PET-OMat-S (machine-learned potential) run on SnSi7 (R3), -4.5% biaxial strain in the (11-20) plane, other dimensions held finished: energy relative to the unstrained cell = 46.67 meV/atom, mean in-plane stress, positive in tension = -9.322 GPa
MACE-MPA-0+D3(BJ) (machine-learned potential) run on trigonal In4Se3S (No. 156) finished: volume = 29 Å³ per atom
DFT-r2SCAN run on hexagonal Cd4P2Se (No. 187) finished: energy of formation = -0.2 eV per atom
DFT (LDA) run on SnGe10Si (Pm), +0.75% shear strain between [001] and [010] finished: density of states within about 0.4 eV of the Fermi level = 0.057 states/eV per atom, energy relative to the unstrained cell = 0.171 meV/atom, shear stress = 0.319 GPa
PET-OMAD-S (machine-learned potential) run on orthorhombic Cs2Te3 (No. 36), +2.25% shear deformation between [100] and [010] finished: energy relative to the unstrained cell = 0.477 meV/atom, shear stress = 0.164 GPa
DFT-PBE run on monoclinic GaZnHgP2 (No. 10) finished: energy of formation = 0.1 eV per atom
r2SCAN0 run on tetragonal ScKO2 (No. 141) finished: computed smallest direct gap = 5.403 eV
PET-OMat-S (machine-learned potential) run on YCr5Fe7 (Imm2), +1% biaxial strain in the (001) plane finished: energy relative to the unstrained cell = 2.073 meV/atom, mean in-plane stress, positive in tension = 2.644 GPa
PBE+U run on Na2Ti7V2O19 (C2/m) finished: lattice constant a = 12.22 Å, lattice constant b = 3.836 Å, lattice constant c = 15.71 Å, β of the conventional cell = 103.8 °
DFT-r2SCAN run on CuBiTeSe (Pmc21), +3% biaxial strain in the (100) plane (remark: doubtful: so small a gap may close between the k-points) finished: computed band gap = 0.0 eV
PET-OMAD-S (machine-learned potential) run on trigonal Mo4ZrHfN6 (No. 149) finished: energy of formation = -0.9 eV per atom
DFT-PBE run on alpha-NaOH, -0.5% [100] uniaxial strain finished: lattice constant a = 3.419 Å, lattice constant b = 11.62 Å, lattice constant c = 3.426 Å, density = 1.952 g/cm³, mean distance to the nearest neighbour = 1.426 Å, shortest distance from Na to its first shell of neighbours = 2.337 Å [observed: NaOH (alpha, orthorhombic, Cmcm): a = 3.404 Å (300 K, Cmcm setting, synchrotron powder X-ray diffraction, on the paper's own axes); unstrained NaOH (Cmcm): density = 2.03 g/cm³]
DFT-PBEsol run on monoclinic HgCd3S3Se (No. 6), +1.5% [001] uniaxial strain finished: volume = 26 Å³ per atom
DFT-PBEsol run on ilmenite SnCdO3, (0001) plane strained biaxially by -1.5%, remaining dimensions unchanged finished: mean electron mass = 0.18 electron masses
DFT-PBEsol run on monoclinic TiNb3O8 (No. 10), +1.5% [001] uniaxial strain, lateral dimensions fixed finished: mean distance to the nearest neighbour = 2.002 Å, shortest distance from Nb to its first shell of neighbours = 2.018 Å, longest distance from Nb to its first shell of neighbours = 2.069 Å
DFT-HSE06 run on SnGe3Se3Te (Pm) finished: computed band gap = 0.9 eV
DFT-PBE run on Sn4Se3STe4, sheet finished: lattice constant a = 7.920 Å, mean distance to the nearest neighbour = 2.790 Å, height between the outermost atoms = 3.418 Å, shortest distance from Sn to its first shell of neighbours = 2.664 Å, longest distance from Sn to its first shell of neighbours = 2.948 Å
DFT-PBE run on NbReS2Te2, 2D sheet, biaxial strain ε_∥ = +3.6% finished: energy relative to the unstrained cell = 30.66 meV/atom, mean in-plane stress, positive in tension = 3.816 N/m
SCAN run on hexagonal AlNb3C2 (No. 194), -1.5% [0001] uniaxial strain finished: computed band gap = 0.0 eV
DFT-PBE run on cubic PbGe (No. 216) finished: volume = 34 Å³ per atom
DFT-HSE06 run on MoWS4, 2D sheet, uniaxial strain ε_yy = +3%, y in-plane and ⊥ shortest lattice vector finished: ionization potential = 6.3 eV
GFN1-xTB (tight binding) run on Ga3AlO6 (Cm), -2.4% biaxial strain in the (100) plane finished: volume = 11 Å³ per atom
rVV10 run on monoclinic GeWS2Se2 (No. 8) finished: mean distance from the Ge site to its 6 nearest neighbours = 2.657 Å
DFT-PBEsol run on cubic PbTiO3 (Pm-3m), at 10 GPa finished: volume = 11 Å³ per atom [observed: PbTiO3 (P4mm) at ambient pressure: volume = 12.67 Å³/atom (158 K, diffraction)]
HSE06+D3(BJ) run on BiI3, 2D sheet finished: ionization potential = 7.2 eV
DFT (LDA) run on BiAsSe2Te, 2D sheet (remark: doubtful) finished: electron affinity = 5.3 eV
DFT (LDA) run on cubic PdAgLi2 (No. 225) finished: energy of formation = -0.3 eV per atom
DFT-PBE run on hexagonal SnGaZr6 (No. 187), (0001) plane strained biaxially by -3%, remaining dimensions unchanged finished: mean in-plane stress, positive in tension = -8.492 GPa
DFT-PBEsol run on tetragonal TiPbO2Te (No. 99) finished: lowest optical phonon at the zone centre (negative if imaginary) = 70.39 cm⁻¹
DFT-PBEsol run on trigonal GaIn3N4 (No. 156) finished: volume = 14 Å³ per atom
DFT-PBEsol run on VPtNi (Imm2) finished: longest distance from V to its first shell of neighbours = 2.713 Å
DFT-PBE run on rhombohedral FeBiO3, (0001)-plane biaxial strain: -2.25% (remark: doubtful) finished: hole mass (harmonic mean over directions) = 2.393 m_e